Simulation summary

## Ga6TeSe4S4 [Pmmn]
HSE06+D3 results
calculated lowest direct bandgap: 1.59 eV
calculated band gap with SOC: 1.41 eV
density ρ: 4.59 g cm⁻³
ΔE vs. competing phases: 64 meV/atom

## TiSb$_2$O$_5$ [No. 15]
r²SCAN+rVV10 results
calculated lowest direct bandgap: 2.78 eV

## AlCs$_2$OHF$_5$ [No. 14]
hybrid DFT (HSE06) results
calculated lowest direct bandgap: 6.35 eV

## chromium fluoride (CrF$_2$) [No. 136]
hybrid DFT (HSE06) results
calculated lowest direct bandgap: 3.91 eV
density ρ: 3.47 g cm⁻³
ΔE vs. competing phases: 32 meV/atom
expt.: CrF2 (P21/c): density = 3.79 g/cm³ (298 K)

## Si$_5$As$_3$H$_3$ [No. 173]
DFT (r2SCAN) results
calculated lowest direct bandgap: 2.57 eV

## β-Lu$_2$Si$_2$O$_7$
hybrid DFT (HSE06) results
calculated lowest direct bandgap: 6.51 eV
calculated band gap with SOC: 6.51 eV
density ρ: 6.20 g cm⁻³
ΔE vs. competing phases: -19 meV/atom
expt.: optical gap = 7.15 eV (10 K, exciton peak in synchrotron VUV luminescence excitation), density = 6.23 g/cm³ (thortveitite type, monoclinic)

## PdS2 [C2/c]
hybrid DFT (HSE06) results
calculated lowest direct bandgap: 1.43 eV

## ordered BeTe$_{0.8}$Se$_{0.2}$ [No. 82]
hybrid DFT (HSE06) results
calculated lowest direct bandgap: 3.27 eV

## Al$_2$CdGeN$_4$ [No. 31]
hybrid DFT (HSE06) results
calculated lowest direct bandgap: 3.53 eV
calculated band gap with SOC: 3.41 eV

## Be$_4$B$_6$O$_{12}$S [No. 186]
DFT (r2SCAN) results
calculated lowest direct bandgap: 6.88 eV

## GaSiSe [P-3m1]
hybrid DFT (HSE06) results
calculated lowest direct bandgap: 1.66 eV

## wurtzite AlAs
hybrid DFT (HSE06) results
calculated lowest direct bandgap: 2.54 eV
calculated band gap with SOC: 2.28 eV
expt.: AlAs (F-43m): smallest direct gap = 3.1 eV, band gap = 2.15 eV (300 K)

## K$_2$N$_4$O$_3$ [No. 38]
hybrid DFT (HSE06) results
calculated lowest direct bandgap: 2.22 eV

## SnCd$_2$P$_2$Se [No. 119]
hybrid DFT (HSE06) results
calculated lowest direct bandgap: 0.82 eV

## Ga$_3$Ge$_3$RuSi$_2$AsO$_8$ [No. 146]
DFT (r2SCAN) results
calculated lowest direct bandgap: 1.52 eV
calculated band gap with SOC: 1.48 eV

## lithium silver indium telluride (LiAgIn$_2$Te$_4$) [No. 7]
hybrid DFT (HSE06) results
calculated lowest direct bandgap: 1.67 eV

## orthorhombic LuLaO$_3$
hybrid DFT (HSE06) results
calculated lowest direct bandgap: 6.36 eV
density ρ: 8.19 g cm⁻³
ΔE vs. competing phases: 9 meV/atom
expt.: optical gap = 5.6 eV (at an unstated temperature, on a single crystal)

## potassium oxide (KO$_2$) [No. 15]
HSE06+D3 results
calculated lowest direct bandgap: 2.55 eV
density ρ: 2.25 g cm⁻³
ΔE vs. competing phases: -117 meV/atom
expt.: KO2 (I4/mmm): density = 2.14 g/cm³

## BPH$_6$ [No. 146]
hybrid DFT (HSE06) results
calculated lowest direct bandgap: 7.26 eV

## Mg3CdSb8 [P1]
hybrid DFT (HSE06) results
calculated lowest direct bandgap: 1.56 eV

## Ce2Dy6Lu4Pt3Al2Sn7O42 [P-3m1]
hybrid DFT (HSE06) results
remark: 4f levels left out
calculated lowest direct bandgap: 1.99 eV

## Bi8SiF6 [P1]
hybrid DFT (HSE06) results
calculated lowest direct bandgap: 0.81 eV

## titanium tantalum oxide (Ti$_2$Ta$_2$O$_9$) [No. 12]
DFT (r2SCAN) results
calculated lowest direct bandgap: 3.38 eV

## ordered Sn$_{0.5}$Ge$_{0.5}$Te [No. 160]
hybrid DFT (HSE06) results
calculated lowest direct bandgap: 1.07 eV

## Zn2SnP2Te [I-4m2]
hybrid DFT (HSE06) results
calculated lowest direct bandgap: 1.32 eV

## InYLu$_2$Ba$_3$O$_9$ [No. 146]
hybrid DFT (HSE06) results
calculated lowest direct bandgap: 4.85 eV

## CdZnO2 [P3m1]
hybrid DFT (HSE06) results
calculated lowest direct bandgap: 1.49 eV

## KTmSe2 [R-3m]
hybrid DFT (HSE06) results
remark: 4f levels left out
calculated lowest direct bandgap: 3.75 eV
calculated band gap with SOC: 2.60 eV

## KIrO2 [R-3m]
hybrid DFT (HSE06) results
calculated lowest direct bandgap: 3.75 eV

## orthorhombic CaZrO3 [Pnma]
hybrid DFT (HSE06) results
calculated lowest direct bandgap: 5.64 eV

## tin molybdenum oxide (SnMoO$_4$) [No. 88]
hybrid DFT (HSE06) results
calculated lowest direct bandgap: 2.65 eV
calculated band gap with SOC: 2.42 eV

## Tl$_2$SiF$_6$ [No. 225]
hybrid DFT (HSE06) results
calculated lowest direct bandgap: 6.05 eV
calculated band gap with SOC: 5.82 eV